First-principles data

formula, space group, case, method, remark, result, measured
SnMgNa₂Se₄, I4̄, at a pressure of 1 GPa, BEEF-vdW, -, wavenumber of the lowest-lying optical phonon at the Brillouin zone centre (negative if imaginary) 26.96 cm^-1, -
NbAu, Cmme, -, GGA-PBEsol, -, wavenumber of the lowest-lying optical phonon at the Brillouin zone centre (negative if imaginary) 41.90 cm^-1; λep 0.453; electron mean free path λ (300 K) 8.018 nm, -
calcium nitride, P3̄m1, ε_biax = +2.4% in the (101̄0) plane, AM05, -, wavenumber of the lowest-lying optical phonon at the Brillouin zone centre (negative if imaginary) 105.8 cm^-1, -
GaIn₃SbAs₃, R3m, -, r²SCAN, -, wavenumber of the lowest-lying optical phonon at the Brillouin zone centre (negative if imaginary) 35.56 cm^-1, -
Mn4Pd3Fe, P4/mmm, -, GGA-PBEsol, -, wavenumber of the lowest-lying optical phonon at the Brillouin zone centre (negative if imaginary) 78.36 cm^-1, -
Zn₃HgSeTe₃, Pmm2, sheared by +1.12% between the [100] and [010] axes, r²SCAN, -, wavenumber of the lowest-lying optical phonon at the Brillouin zone centre (negative if imaginary) 27.16 cm^-1, -
Sn₂LiI₅, C2, +1% [100] uniaxial strain, GGA-PBEsol, -, wavenumber of the lowest-lying optical phonon at the Brillouin zone centre (negative if imaginary) 26.48 cm^-1; ε∞ (isotropic average) 8.223; long-wavelength refractive index n∞ averaged over polarisation directions 2.868, -
ReMoV₂, F4̄3m, using the V₂MoCr cell parameters, r²SCAN, -, wavenumber of the lowest-lying optical phonon at the Brillouin zone centre (negative if imaginary) 235.4 cm^-1, -
Al₃BN₂P₂, P3m1, -, HISS, -, wavenumber of the lowest-lying optical phonon at the Brillouin zone centre (negative if imaginary) 101.9 cm^-1, -
PbSiGe₂, C2/m, -, PET-OMat-S (machine-learned potential), -, wavenumber of the lowest-lying optical phonon at the Brillouin zone centre (negative if imaginary) 27.82 cm^-1, -
PtVGe, P2₁/m, -, PET-OMat-S (machine-learned potential), -, wavenumber of the lowest-lying optical phonon at the Brillouin zone centre (negative if imaginary) 90.02 cm^-1, -
BaZnOSe, Cmcm, -, GGA-PBEsol, -, "wavenumber of the lowest-lying optical phonon at the Brillouin zone centre (negative if imaginary) 56.76 cm^-1; ε∞ (isotropic average) 5.931; mean phonon thermal conductivity κph at a temperature of 300 K 1.922 W/m-K; mean phonon thermal conductivity κph at 300 K, excluding phonon-isotope scattering 1.933 W/m-K; long-wavelength refractive index n∞ averaged over polarisation directions 2.435", -
LiO, P-62m, -, GGA-PBEsol, -, "wavenumber of the lowest-lying optical phonon at the Brillouin zone centre (negative if imaginary) 110.1 cm^-1; mean phonon thermal conductivity κph at a temperature of 300 K 6.919 W/m-K; phonon thermal conductivity κph in the plane normal to c at 300 K 6.053 W/m-K; c-axis lattice thermal conductivity at 300 K 8.651 W/m-K; mean phonon thermal conductivity κph at 300 K, excluding phonon-isotope scattering 6.947 W/m-K", -
InLiP, P3̄m1, -, PET-MAD-S 1.6 (machine-learned potential), -, wavenumber of the lowest-lying optical phonon at the Brillouin zone centre (negative if imaginary) 59.65 cm^-1, -
γ-magnesium orthosilicate, -, -, r²SCAN, -, wavenumber of the lowest-lying optical phonon at the Brillouin zone centre (negative if imaginary) 209.7 cm^-1; ε∞ (isotropic average) 2.901; long-wavelength refractive index n∞ averaged over polarisation directions 1.703; ne − no 0.000, "Mg2SiO4 (forsterite): refractive index = 1.67 (at 589 nm, single value for birefringent crystal); Mg2SiO4 (forsterite, Pnma): size of the birefringence = 0.035 (at 589 nm)"
baddeleyite-type TiO2, P21/c, -, PET-MAD-S 1.6 (machine-learned potential), -, wavenumber of the lowest-lying optical phonon at the Brillouin zone centre (negative if imaginary) 117.4 cm^-1, -
Cd₂MgS₂Te, P3m1, ε_biax = +3% in the (0001) plane, HSE, -, wavenumber of the lowest-lying optical phonon at the Brillouin zone centre (negative if imaginary) 36.74 cm^-1, -
ZnRuY₂, P4/mmm, -, GGA-PBEsol, -, "wavenumber of the lowest-lying optical phonon at the Brillouin zone centre (negative if imaginary) 97.63 cm^-1; ρab (phonon-limited, 300 K) 18.86 μΩ-cm; phonon resistivity ρph parallel to c at T = 300 K 18.19 μΩ-cm; λep 0.440; electron mean free path λ (300 K) 6.351 nm", -
Mg2Ni3Si, R-3m, -, PET-OMat-S (machine-learned potential), -, wavenumber of the lowest-lying optical phonon at the Brillouin zone centre (negative if imaginary) 113.9 cm^-1, -
iron monosilicide, P6/mmm, -, HISS, doubtful, wavenumber of the lowest-lying optical phonon at the Brillouin zone centre (negative if imaginary) 178.6 cm^-1, -
Ru₄FeMnTa₂, I4/mmm, -, PET-OMat-S (machine-learned potential), -, wavenumber of the lowest-lying optical phonon at the Brillouin zone centre (negative if imaginary) 70.20 cm^-1, -
Cs2BaCd2Se4, C2/m, +3.6% uniaxial strain along [100], GGA-PBEsol, -, wavenumber of the lowest-lying optical phonon at the Brillouin zone centre (negative if imaginary) 32.44 cm^-1; ε∞ (isotropic average) 5.129; long-wavelength refractive index n∞ averaged over polarisation directions 2.265, -
WRu5Al4, P4/mmm, -, GGA-PBEsol, -, wavenumber of the lowest-lying optical phonon at the Brillouin zone centre (negative if imaginary) 73.62 cm^-1, -
BiNa₂KBr₆, R3, "+1.6% biaxial strain in (0001), no Poisson relaxation", MACE-MPA-0 (machine-learned potential), -, wavenumber of the lowest-lying optical phonon at the Brillouin zone centre (negative if imaginary) 38.89 cm^-1, -
MgCrTeO6, P312, -, GGA-PBEsol, -, wavenumber of the lowest-lying optical phonon at the Brillouin zone centre (negative if imaginary) 157.8 cm^-1, -
Ge₂As₂S₂Te₃, R3m, -, rVV10, -, wavenumber of the lowest-lying optical phonon at the Brillouin zone centre (negative if imaginary) -81.46 cm^-1, -
cubic ceria, -, "-4.5% biaxial strain in (110), no Poisson relaxation", GGA-PBEsol, -, wavenumber of the lowest-lying optical phonon at the Brillouin zone centre (negative if imaginary) 340.2 cm^-1; ε∞ (isotropic average) 7.469; long-wavelength refractive index n∞ averaged over polarisation directions 2.733, "unstrained CeO2 (Fm-3m): electronic permittivity = 5.31 (single crystal, transmissivity and reflectivity); unstrained CeO2 (cubic, Fm-3m): refractive index = 2.2 (at 5000 nm)"
FeMgO₄, Pnc2, -, GGA-PBEsol, -, wavenumber of the lowest-lying optical phonon at the Brillouin zone centre (negative if imaginary) 98.79 cm^-1, -
LuCoIrGe2, I-4m2, -1.5% biaxial strain in the (001) plane, GGA-PBEsol, -, wavenumber of the lowest-lying optical phonon at the Brillouin zone centre (negative if imaginary) 96.05 cm^-1, -
PtSn₂S₃Se₃, P3m1, -1.2% [0001] uniaxial strain, rVV10, -, wavenumber of the lowest-lying optical phonon at the Brillouin zone centre (negative if imaginary) 24.18 cm^-1, -
CdLiP, P6₃mc, -, PET-OMAD-S (machine-learned potential), -, wavenumber of the lowest-lying optical phonon at the Brillouin zone centre (negative if imaginary) 64.01 cm^-1, -
Ga₃BaSi, I4mm, -, PET-MAD-S 1.6 (machine-learned potential), -, wavenumber of the lowest-lying optical phonon at the Brillouin zone centre (negative if imaginary) 90.98 cm^-1, -